tetragonal NaBa₂CuO₄ (I4/mmm) (compare: mixture) was studied in DFT-PBE, where its PBE-optimized volume equals 16.39 Å³/atom and its formation energy (DFT-PBE) equals -1.799 eV atom⁻¹.
CaBe2N2 (P-3m1) (compare: structure) was studied in DFT-PBE, where its PBE-optimized volume equals 9.23 Å³/atom and its formation energy (DFT-PBE) equals -1.001 eV atom⁻¹. When CaBe2N2 (I4/mcm) is measured, the volume is 10.64 Å³/atom (diffraction).
Within DFT-PBE, monoclinic Li₄ZnF₆ (C2) (compare: mixture) is found to have a PBE-optimized volume of 9.89 Å³/atom and a formation energy (DFT-PBE) of -2.750 eV atom⁻¹.
cubic La₃Au₃Sb₄ (I4̄3d) (compare: mixture) was studied in DFT-PBE, where its PBE-optimized volume equals 26.84 Å³/atom and its formation energy (DFT-PBE) equals -0.963 eV atom⁻¹.